Task: estimate the PBE0@PBE result for Cd1 O2 Sn1 [P4mm, No. 99] (remark: doubtful: the step to a band edge, which was taken from another method's bands, may not hold here).
Answer: theoretical band gap Eg 1.87 eV

Experiment gives AgI (P63mc) a band gap of 2.8 eV.
Q: What does PBEsol+D3 give for beta-AgI [P63mc]?
A: The theoretical band gap Eg is 1.23 eV.

Experimentally, SiO2 (quartz, P3121) has a band gap of 9.0 eV (approximate).
Q: What does PBE+D3 give for α-cristobalite SiO2 [P43212]?
A: The theoretical band gap Eg is 5.66 eV.

Measurements on Si0.5Ge0.5 (alloy, amorphous) find an optical gap of 1.43 eV (film, hydrogenated a-Si,Ge:H, about 50 at.% Ge, magnetron sputtered, Tauc plot).
Q: What does PBE0 give for ordered Si0.5Ge0.5 [Ama2, No. 40]?
A: The theoretical band gap Eg is 1.69 eV.

Q: What does HSE06@PBE give for ordered SnS1.75Se0.25 [Pm, No. 6]?
A: The theoretical band gap Eg is 1.63 eV.

Q: What does GW (G0W0 from PBE) give for ZrSnS4 [P-3m1]?
A: The theoretical band gap Eg is 1.59 eV.

As measured, O1 Pb1 (phase not stated) has a band gap of 1.9 eV (298 K).
Q: What does DFT (r2SCAN) give for O1 Pb1 [Fm-3m, No. 225]?
A: The theoretical band gap Eg is 0.00 eV.

Task: estimate the HSE06@PBE result for Sr3Hf2ZrO9 [P4/mmm].
Answer: theoretical band gap Eg 5.38 eV

Task: estimate the hybrid DFT (HSE06) result for Bi1 Cl6 Cu1 Rb2 [Fm-3m, No. 225].
Answer: theoretical band gap Eg 2.00 eV

Task: estimate the AM05 result for C1 Ge1 Sn1 Ti1 [P3m1, No. 156].
Answer: theoretical band gap Eg 0.00 eV

Q: What does HSE06@PBE give for Al1 As1 I1 Na1 [Fmmm, No. 69] (under biaxial strain of -0.5% in the (010) plane)?
A: The theoretical band gap Eg is 1.88 eV.

Task: estimate the HSE06@PBE result for ordered Hf0.5Zr0.5O2 [Pc, No. 7] (+3% equibiaxial strain in (001), other strain components zero).
Answer: theoretical band gap Eg 5.65 eV

Task: estimate the rSCAN result for As1 Au1 S1 Se1 [R3m, No. 160] (at 3 GPa).
Answer: theoretical band gap Eg 0.58 eV

Task: estimate the r²SCAN+D4 result for Cd1 Mg2 O4 Zn1 [P4mm, No. 99].
Answer: theoretical band gap Eg 1.23 eV

Q: What does DFT (PBE) give for Ge2 Ni1 Ru1 [P21, No. 4] (under biaxial strain of +0.5% in the (010) plane)?
A: The theoretical band gap Eg is 0.00 eV.

Task: estimate the DFT (r2SCAN) result for Li1 Pt1 Si1 [F-43m, No. 216].
Answer: theoretical band gap Eg 0.00 eV

Q: What does DFT (PBE) give for Na1 S2 V1 [C2/m, No. 12] (under biaxial strain of +3% in the (001) plane)?
A: The theoretical band gap Eg is 0.00 eV.

Q: What does HSE06@PBE give for C1 Hf1 O6 Si1 [P1, No. 1] (under biaxial strain of +2% in the (100) plane)?
A: The theoretical band gap Eg is 6.68 eV.

Task: estimate the PW91 result for Li2 Pb1 Si1 [P63/mmc, No. 194] (at 1 GPa).
Answer: theoretical band gap Eg 0.00 eV

Task: estimate the HSE06@PBE result for Ca2 O1 S1 [P-4m2, No. 115].
Answer: theoretical band gap Eg 3.98 eV

Experimentally, Pb1 Se1 (Fm-3m) has a band gap of 0.27 eV (powder, diffuse reflectance).
Q: What does rVV10 give for Pb1 Se1 [I4/mmm, No. 139]?
A: The theoretical band gap Eg is 0.36 eV.

Task: estimate the HSEsol result for Ba2 O6 Sn1 Ti1 [Fm-3m, No. 225].
Answer: theoretical band gap Eg 4.26 eV

Q: What does DFT (PBEsol) give for Rh3 Ru7 [P3m1, No. 156] (under biaxial strain of +2% in the (10-10) plane)?
A: The theoretical band gap Eg is 0.00 eV.

Task: estimate the revPBE result for a 2D sheet of Bi1 Cl3 (in-plane uniaxial ε = +1.6%, ⊥ shortest lattice translation, other dimensions kept constant).
Answer: theoretical band gap Eg 3.41 eV